Simulation summary

NiCo2Si6(100) slab [Immm], slab thickness = 3.8 Å by DFT-PBEsol => vacuum work function 4.79 eV
PtSeTe [P-3m1], (10-10) surface, 13.6 Å film by DFT-PBE => mean density of states in a window of roughly ±0.2 eV centred on EF 0.347 states/eV per atom
Al8Te4SeS3, neutral vacancy on the Al sublattice (site 3 of 4) in a sheet, 32-site supercell by MS2 => calculated energy of the lowest unoccupied state relative to the highest occupied state 0.000 eV
Nb3B2 [P4/mbm], W substituting for Nb (6-fold site), 1 in 18 by DFT-PBEsol => substitution energy E_sub 0.48 eV
ScTe [P63/mmc], neutral Te vacancy (site 2 of 2), 32-atom cell by DFT-PBEsol => mean density of states in a window of roughly ±0.4 eV centred on EF 0.696 states/eV per atom
sphalerite (zinc(II) sulfide), (110)-oriented surface, slab thickness = 5.7 Å by HSE06@PBE => calculated minimum direct band gap 3.606 eV [measured: bulk ZnS (zincblende, F-43m): band gap 3.8 eV (direct)]
tin(IV) sulfide(001) slab [Fd-3m], slab thickness = 5.3 Å by PBE0@PBE => VBM depth below vacuum 7.05 eV [measured: SnS2 (2H polytype, hexagonal layered, P-3m1): ionisation energy 6.44 eV (single crystal, (001) face, 300 K, XPS valence band and secondary electron cut-off)]
minrecordite ZnCaC2O6 by MACE-MPA-0 (machine-learned potential) => ΔH_mix relative to CaCO3 (R-3c) and ZnCO3 (R-3c) 3.367 meV atom⁻¹